Calculated properties

Na2H2SbI (space group Pm, no. 6) / PBE / E_f: -0.39 eV per atom
intermetallic Fe3Pd (space group C2/m, no. 12) / MACE-MPA-0 (machine-learned potential) / E_f: 0.07 eV per atom
CdZnSeTe (space group P3m1) / PET-MAD-S 1.6 (machine-learned potential) / E_f: -0.69 eV per atom
Sn2Si4CGe5 (space group P3m1, no. 156) / PBEsol (remark: doubtful: it includes the strain energy of another functional's geometry) / E_f: 0.30 eV per atom
NbCrC (niobium chromium carbide) (space group P3m1, no. 156) / SevenNet-l3i5 (machine-learned potential) / E_f: -0.15 eV per atom
ordered Zr0.25Ti0.75N (space group I4/mmm, no. 139) / PBE / E_f: -1.90 eV per atom
CdZn3Se4 (space group Amm2) / PBEsol / E_f: -0.62 eV per atom
InCuNiSn (space group Pmn21) / LDA / E_f: 0.09 eV per atom
Pt3ZrS4Se4 (space group P2/m, no. 10) / rVV10 / E_f: -0.60 eV per atom
Cd4Bi6ICl (space group C2) / r2SCAN / E_f: -0.23 eV per atom
Zr3Si3N8 (space group R3, no. 146) / PET-OMat-S (machine-learned potential) / E_f: -1.16 eV per atom
B2 RuNb (space group Pm-3m, no. 221) / r2SCAN (remark: doubtful: it includes the strain energy of another functional's geometry) / E_f: -0.20 eV per atom
ordered Hf0.25Zr0.75S2 (space group Cmmm, no. 65) / PBE (remark: doubtful: it includes the strain energy of another functional's geometry) / E_f: -1.33 eV per atom
intermetallic NiFe (space group Pm-3m, no. 221) / revPBE / E_f: 0.04 eV per atom
C2Si3 (space group Cm) / PBEsol / E_f: 0.07 eV per atom
NbVP (space group Pnma) / PBE / E_f: -0.90 eV per atom
alpha2-GaTi3 / LAK (remark: doubtful: it includes the strain energy of another functional's geometry) / E_f: -0.31 eV per atom
ScGaAl2O6 (scandium gallium aluminum oxide) (space group Cm, no. 8) / MACE-MPA-0 (machine-learned potential) / E_f: -2.98 eV per atom
intermetallic CoCuGa2 (space group Pmn2_1, no. 31) / PET-OMat-S (machine-learned potential) / E_f: -0.12 eV per atom
Cd2SbI (space group R-3m, no. 166) / MACE-MPA-0 (machine-learned potential) / E_f: -0.22 eV per atom
ordered Cd0.2Hg0.8Se (space group I-4m2, no. 119) / PW91 (remark: doubtful: it includes the strain energy of another functional's geometry) / E_f: -0.28 eV per atom
intermetallic Li2AuAgCd4 (space group R3m, no. 160) / RPBE (remark: doubtful: it includes the strain energy of another functional's geometry) / E_f: -0.21 eV per atom
Sr3Pb3Nb4S16 (strontium lead niobium sulfide) (space group C2/m, no. 12) / PBEsol / E_f: -0.99 eV per atom
SnGe2SiO8 (space group Pmm2, no. 25) / r2SCAN / E_f: -2.06 eV per atom
intermetallic CrFeCoZn (space group F-43m, no. 216) / r2SCAN (remark: doubtful: it includes the strain energy of another functional's geometry) / E_f: 0.14 eV per atom
CsCl-type RuZr / PET-OMAD-S (machine-learned potential) / E_f: -0.65 eV per atom [experiment: formation enthalpy -137 kJ/mol (calorimetry)]
InGa5As6 (indium gallium arsenide) (space group Cm, no. 8) / PBEsol / E_f: -0.27 eV per atom
WCrO6 (tungsten chromium oxide) (space group P2_1, no. 4) / r2SCAN / E_f: -1.84 eV per atom
TaW3Ge2Si6 (space group Cm) / r2SCAN (remark: doubtful: it includes the strain energy of another functional's geometry) / E_f: -0.20 eV per atom
Ni2CuIn3 (space group Cmmm) / LDA / E_f: -0.19 eV per atom
Mg6As3Bi (space group R-3m) / WC (remark: doubtful: it includes the strain energy of another functional's geometry) / E_f: -0.37 eV per atom
Ba2LaCu3O6 (barium lanthanum copper oxide) (space group P4/mmm, no. 123) / PBEsol / E_f: -1.95 eV per atom